Simulation summary

* cubic WO2 in Fm-3m, P = 10 GPa: mBEEF volume 9.5 Å³/atom; vs lab value: WO2 (P21/c) at ambient pressure: volume = 11.09 Å³/atom (diffraction)
* monoclinic Al4InSb4As in Cm: DFT (PBEsol) lowest optical phonon at the zone centre (negative if imaginary) 40.79 cm⁻¹
* CaF2-type FeSi2, (111) biaxial strain, ε = -0.5%: DFT-LDA volume 12.4 Å³/atom; vs lab value: unstrained FeSi2 (P4/mmm): volume = 12.88 Å³/atom (diffraction)
* tetragonal Pt2Ni in I4/mmm: BEEF-vdW density of states within about 0.2 eV of the Fermi level 1.296 states/eV per atom, mean Fermi velocity 3.704 10⁵ m/s, spin polarisation near the Fermi level -53.67 %, largest spin moment on one atom 0.877 μB